Within r2SCAN+rVV10, WO3 in Cmcm is found to have a formation energy from the elements of -2.3 eV/atom. As measured, WO3 (P21/c) has a formation enthalpy of -201.45 kcal/mol, or -2.1839 eV/atom (298 K, yellow form).
Within r2SCAN+rVV10, MgIn2Se4 in R-3m is found to have a density ρ of 5.01 g/cm³, an energy above the convex hull of competing phases of -12 meV atom⁻¹ and a cohesion energy of 3.47 eV/atom.
MgMn2As2 in P-3m1 was studied in r2SCAN+rVV10, where its V/N equals 19 Å³ per atom.
alpha-LiMgN in F-43m was studied in DFT (r2SCAN), where its V/N equals 10 Å³ per atom.
Within HSE06 with spin-orbit coupling, BaSrNp2N6 in I222 is found to have a ΔE_g (smallest vertical gap minus band gap, HSE06 with SOC) of 0.00 eV and a HSE06 band gap reduction due to spin-orbit coupling of 0.34 eV.
Within Boltzmann equation in r2SCAN+rVV10, La4AsO4I in P4/mmm (temperature: 300) is found to have a r2SCAN BTE lattice thermal conductivity at 300 K, averaged over x, y and z of 4.39 W m⁻¹ K⁻¹.
Within r2SCAN+rVV10, RbIBr2 in P2_1/m is found to have a V/N of 38 Å³ per atom.
LiMoO2(PO4) in P1 was studied in TASK, where its calculated energy difference ΔE_g between the smallest direct and fundamental band gaps in TASK equals 0.01 eV.
Within hybrid DFT (HSE06), Sb2SiO5 in Cmc2_1 is found to have a calculated minimum direct band gap of 4.37 eV.
Within DFT (r2SCAN), ordered Mg0.5Zn0.5O in R-3m is found to have an effective hole mass m_h* along the direction of largest mass of 2.555 mₑ and a separation ΔE between the top valence band and the next lower band at the hole band edge of 0.00 eV.
Within vdW-DF3-opt2, La2GeI2 in R-3m is found to have a formation energy from the elements of -1.3 eV/atom.
Hg2SeBr2 in I-4m2 was studied in HSE06+D3, where its calculated bandgap equals 1.3 eV.
KNbOBr4 in C2 was studied in optB86b-vdW, where its formation energy from the elements equals -1.6 eV/atom.
Within r2SCAN+rVV10, Sn2(BF4)BrF2 in P1 is found to have a formation energy from the elements of -2.5 eV/atom.
CdAlSiAs3 in C2221 was studied in r2SCAN, of the electrons alone, at long wavelengths, where its birefringence Δn equals 0.022 and its refractive index n equals 3.200.
Cs2NaYCl6 in Fm-3m was studied in DFT (r2SCAN), where its magnetic moment equals 0.0 μ_B/atom.
Y2ReTc3 in P63/mmc was studied in DFT (r2SCAN), where its formation energy from the elements equals -0.2 eV/atom.
Within DFT (r2SCAN), zircon-type BiVO4 is found to have a maximum phonon frequency ω_max at the Gamma point (no NAC) of 877 cm-1, a frequency of the most intense Raman mode in the 700–1400 cm⁻¹ range of 877 cm-1, a scattering efficiency S of the strongest band at Raman shifts from 700 to 1400 cm⁻¹ of 1140.0 10⁻⁹ per cm and steradian, a total Raman scattering efficiency in the 700–1400 cm⁻¹ range (excluding LO modes) of 1513.7 10⁻⁹ per cm and steradian and an integrated intensity of the strongest Raman peak between 700 and 1400 cm⁻¹ relative to the whole spectrum of 35 %. Experimentally, it has a highest zone-centre phonon of 858 cm⁻¹ (Raman).
Within r2SCAN+rVV10, CrSeS in C2/m is found to have a density ρ of 4.74 g/cm³ and a cohesion energy of 3.96 eV/atom.
KNa2Ag2Cl5 in I4/mmm was studied in r2SCAN, of the electrons alone, where its refractive index n equals 1.771 and its birefringence Δn equals 0.022.
Hg2Nb2O6Se in Fd-3m was studied in HSE06, on the structure from r2SCAN, where its optical dielectric constant ε_∞ calculated with HSE06 equals 6.32.
Within DFT (r2SCAN), Ni5Be2H2 in I-4m2 is found to have a formation energy from the elements of -0.2 eV/atom.
Within r2SCAN, for one domain at 0 K, P2O5 in Fdd2 is found to have a magnitude of d_33 along [001] of 11.2 pC/N.
Within DFT-PBEsol, LiMgIn in Pmma is found to have a magnetic moment of 0.0 μ_B/atom.